Computed values

rocksalt sodium bromide in Fm-3m, +1% equibiaxial strain in (111) by PET-MAD-S 1.6 (machine-learned potential) -> atomic volume 26.6 Å^3/atom; vs experiment: unstrained NaBr (Fm-3m): volume 26.65 Å³/atom (305 K, diffraction)
AlCuHf2 in P4/mmm, cell parameters taken from Ti2CuAl by DFT-PBEsol -> average nearest-neighbor distance 2.700 angstrom, mean distance between the hafnium site and the 12 closest atoms 2.753 angstrom